Calculated properties

tetradymite (Bi2Te2S) (R-3m), +1.12% shear strain between [1-100] and [0001]
functional: HSE
calculated electronic band gap: 0.74 eV
experiment: unstrained Bi2Te2S (R-3m): band gap = 0.22 eV (polycrystal, from the Seebeck coefficient against temperature)